compound, space group, case, measured, functional, result
Ca2GeO4, P21/c, on the lattice of Ca2SiO4, -, GGA-PBEsol, elastic Debye temperature θD 441.5 K
Rb2AgSbCl6, Fm-3m, -2.4% biaxial strain in the (111) plane, -, r2SCAN+D3(BJ), effective mass of electrons 0.37 m_e
Si3CGe2, "P3m1, No. 156", biaxially strained by +1.5% in the (0001) plane, -, GGA-PBEsol, volume 17.9 Å3/atom
scandium aluminate, "R-3, No. 148", -, -, DFT-LDA, total (electronic + ionic) dielectric constant 14.8
In2ScN3, "Cmc2_1, No. 36", "[001] axis strained by +1%, remaining dimensions unchanged", -, HSE06 hybrid DFT, theoretical energy band gap 2.50 eV
tungsten dinitride, "Fd-3m, No. 227", +1.5% strain applied along the [001] axis, unstrained WN2 (R-3m): volume = 13.18 Å³/atom (diffraction), GGA-PBE, volume 26.3 Å3/atom
ordered GaAs0.25Sb0.75, "Cm, No. 8", P = 2 GPa, -, GGA-PBEsol, volume 26.3 Å3/atom
Ca2TiSnO6, P4mm, -, -, GGA-PBEsol, wavenumber of the lowest-lying optical phonon at the Brillouin zone centre (negative if imaginary) 21.28 cm⁻¹; mean high-frequency relative permittivity 4.795; directionally averaged long-wavelength refractive index 2.190; optical anisotropy Δn (ne − no) -0.038